Calculated properties

cotunnite-type strontium hydride (Pnma), (001)-oriented surface, film thickness 7.2 Å; optB88-vdW; calculated smallest direct gap: 3.112 eV
ReSnS3Se (P3m1), W at the Sn position (W_Sn), on 1 of 4 sublattice sites; PBE+D3(BJ); D(E) averaged from about 0.4 eV below to about 0.4 eV above EF: 0.460 states/eV per atom
intermetallic TiNbRu4Al2 (P4/mmm), Si at the Al position (Si_Al) (site 2 of 2), on 1 of 8 sublattice sites; PET-OMat-S (machine-learned potential); substitutional energy: -0.48 eV
HfAuGa (P-6m2); vdW-DF2; D(E) averaged from about 0.4 eV below to about 0.4 eV above EF: 0.489 states/eV per atom
In5GaSe6 (indium gallium selenide) (Cm), 2D form, N = 2 layers; HSE06@PBE; calculated bandgap: 1.72 eV
Ba2ZrSnO6 (barium zirconium tin oxide) (P4/mmm); r2SCANh; calculated bandgap: 3.85 eV; vs measured: BaZr0.5Sn0.5O3 (alloy, Pm-3m): band gap = 4.2 eV (UV-vis diffuse reflectance at room temperature)
TlCl (Fm-3m), neutral Cl interstitial, 32-atom cell, Cl-rich; SevenNet-l3i5 (machine-learned potential); energy of formation: -0.23 eV
TiMoTe4 (titanium molybdenum telluride) (Pmn21), 2D form, 1-layer; vdW-DF-cx (remark: doubtful); work function φ: 4.99 eV
wurtzite boron nitride, Ti at the B position (Ti_B), on 1 of 24 sublattice sites; PBEsol; highest spin magnetic moment among all atomic sites: 0.958 Bohr magnetons
copper, (0001)-oriented slab, ~10 Å thick, outermost Cu replaced by Co; LDA; magnetization M: 0.68 Bohr magnetons per atom
silicon dioxide, (0001)-oriented slab, ~7 Å thick, outermost O replaced by Se; r2SCAN; electron affinity: 3.96 eV
Ta2NbTe6 (tantalum niobium telluride) (Cm), (010)-oriented surface, film thickness 5.4 Å; PBE; work function φ: 5.10 eV
TiSi (Cmmm), (010) surface, 6.3 Å film; PBE; work function φ: 3.57 eV
Y2Si3N4O3 (P-421m), (100) surface, 7.6 Å film; PBE0@PBE; calculated bandgap: 3.38 eV
SnGeS4 (P2/m), sheet, 2 layers; PBE+D3(BJ); cleavage energy: 0.34 J m⁻²
intermetallic PdNi2 (C2/c), (001)-oriented surface, film thickness 10.5 Å; vdW-DF; work function φ: 4.97 eV
silver(I) chloride (R-3m), O at the Cl position (O_Cl), +2.4% biaxial strain in the (111) plane, 1/16 doping; PBEsol; substitutional energy: 1.38 eV
hafnium tetrachloride (P2/c); PBE+D3(BJ); orientationally averaged electronic relative permittivity εr,∞: 3.241; mean long-wavelength refractive index: 1.800
Ga3AlO6 (gallium aluminum oxide) (R3), N at the O position (N_O) (site 1 of 2), N doping level: 8.33%; PBE; lattice parameter a: 5.027 Å; length of lattice vector c: 13.55 Å; average bond length at the dopant site (4 nearest neighbors): 2.046 Å; atomic volume change ΔΩ/Ω0: 1.133 %
intermetallic NiAgAl2 (R-3m); r2SCAN+rVV10; calculated bandgap: 0.00 eV
CuCa2O2Br2, neutral Br vacancy (V_Br) in a sheet, 28-atom cell, chemical potentials of the pure elements; PBE (remark: doubtful: it includes the strain energy of another functional's geometry); energy of formation: 2.32 eV
L12 LiAu3, (111)-oriented surface, film thickness 9.2 Å; LDA (remark: doubtful); D(E) averaged from about 0.2 eV below to about 0.2 eV above EF: 0.263 states/eV per atom
ZrTiCN (P4/mmm); LDA; D(E) averaged from about 0.2 eV below to about 0.2 eV above EF: 0.334 states/eV per atom; mean carrier speed at the Fermi energy: 6.041 10⁵ m/s
Mo3WSeTe7 (P3m1), Cr at the Mo position (Cr_Mo) (site 3 of 3), on 1 of 12 sublattice sites; r2SCAN+rVV10; calculated widest band gap in the vicinity of the Fermi level: 0.642 eV; calculated electronic gap between occupied and empty levels: 0.642 eV